HfZrN2F2 [#115] | PET-MAD-S 1.6 (machine-learned potential) (remark: without LO-TO splitting) | highest-frequency Γ mode without LO–TO splitting: 671 cm⁻¹
CuInW2O8 [C2/c], -1% biaxial strain in the (001) plane | DFT-PBEsol | volume: 11.4 Å³/atom [measured: unstrained CuInW2O8 (C2/c): volume = 11.68 Å³/atom (diffraction)]
MnP-type NiSi, -1.5% biaxial strain parallel to (001), zero out-of-plane strain | GFN1-xTB (tight binding) (remark: doubtful: it relaxed to a cell whose proportions differ from the given one's by over 8%) | E(ε) − E(0): 4.422 meV/atom | average in-plane stress (tensile positive): -3.467 GPa
NaSrV2O6 [#123] | PBE+U | maximum site-projected spin moment: 0.680 μ_B
Tl4Ga4SSe7 [#156] | HSE06@PBE | calculated Eg^dir: 0.305 eV
hexagonal WO3 [#191] | DFT (r2SCAN) (remark: doubtful: it includes the strain energy of another functional's geometry) | relative energy E_rel (reference: Pm-3m structure): 0.41 meV/atom
Al2NP [#156], sheared by +2.25% between the [0001] and [1-100] axes | DFT (r2SCAN) (remark: without LO-TO splitting) | highest-frequency Γ mode without LO–TO splitting: 665 cm⁻¹
CsK2Mn3F9 [#194] | DFT (r2SCAN) | maximum site-projected spin moment: 4.590 μ_B
Zr3TiN4 [#166], (0001)-plane biaxial strain: -3% | PET-OMat-S (machine-learned potential) | E(ε) − E(0): 28.15 meV/atom | average in-plane stress (tensile positive): -13.53 GPa
IrCo [P63/mmc], +3.6% biaxial strain in the (0001) plane, other dimensions held | DFT (LDA) (remark: not the ground state) | magnetic moment: 0.85 μB/atom
LaBiFe2O6 [#146], opposite spins on successive (0001) layers | rVV10+U | maximum site-projected spin moment: 4.134 μ_B
PdNiSi2 [P21/m] | DFT (LDA) | volume: 12.9 Å³/atom
MoReS2Se2 [#156] | PBE+D3(BJ) | formation energy: -0.55 eV/atom
Ir3VO8 [#65] | PET-OMat-S (machine-learned potential) | lowest Γ-point phonon frequency excluding acoustic modes (imaginary reported as negative): 165.1 cm⁻¹
WMoO6 [#123], 5 GPa | DFT-PBEsol | volume: 13.4 Å³/atom
Na2TaNbO6 [Pm] | MACE-MPA-0 (machine-learned potential) | formation energy: -2.68 eV/atom
Al4Se3S [P3m1] | PBE+rVV10L | electron effective mass: 0.48 m_e
LuBiAl2O6 [Fm-3m] | DFT-PBE (remark: without LO-TO splitting) | highest-frequency Γ mode without LO–TO splitting: 822 cm⁻¹
MoRu [R-3m] | DFT-PBEsol | mass density: 11.40 g cm⁻³ | average nearest-neighbor distance: 2.725 Å | lattice parameter along the a axis: 2.730 Å | c-axis length: 13.34 Å | minimum pair distance r_min around Ru sites: 2.725 Å
WMoTe4, two-dimensional (2D) nanosheet | SevenNet-l3i5 (machine-learned potential) (remark: without LO-TO splitting) | highest-frequency Γ mode without LO–TO splitting: 262 cm⁻¹
WS2, two-dimensional (2D) nanosheet, +1% equibiaxial in-plane strain | DFT (r2SCAN) | E(ε) − E(0): 3.219 meV/atom | mean normal membrane stress (tension positive): 1.847 N/m
Pb2RuGeO6 [#87] | DFT-PBEsol | mass density: 9.602 g cm⁻³ | average nearest-neighbor distance: 2.057 Å | lattice parameter along the a axis: 5.456 Å | c-axis length: 7.948 Å | average of the 6 shortest interatomic distances from the Ge site: 1.925 Å
Co9PtNi2 [#123] | DFT (LDA) | magnetic moment: 1.35 μB/atom
Sn3Si5 [C2/c], -1.2% uniaxial strain along [100] | DFT-PBE | volume: 25.6 Å³/atom
romarchite (SnO) | r2SCAN+D3(BJ) | mean density of states in a window of roughly ±0.2 eV centred on EF: 0.025 states/eV per atom
o-HfO2 [#29], under uniaxial strain of -1% in the [100] direction | PET-MAD-S 1.6 (machine-learned potential) | E(ε) − E(0): 1.165 meV/atom | uniaxial normal stress (compression negative): -3.336 GPa
Pb2SSe, two-dimensional (2D) nanosheet, +0.75% equibiaxial in-plane strain | DFT-PBEsol | E(ε) − E(0): 1.139 meV/atom | mean normal membrane stress (tension positive): 0.536 N/m
1T-SnSe2 [P-3m1], +3.6% shear strain between [1-100] and [0001] | r2SCAN+D3(BJ) | E(ε) − E(0): 0.876 meV/atom | shear stress component: 0.278 GPa
Ga6AsN5 [#157] | DFT-PBE | calculated Eg^dir: 1.010 eV
WReO6 [#123], 3 GPa | vdW-DF-cx | volume: 13.4 Å³/atom
La2AgInSb4 [P-4m2], at 3 GPa | DFT-PBEsol | volume: 25.8 Å³/atom
InSc2N3 [#164] | MACE-MPA-0+D3(BJ) (machine-learned potential) | volume: 11.7 Å³/atom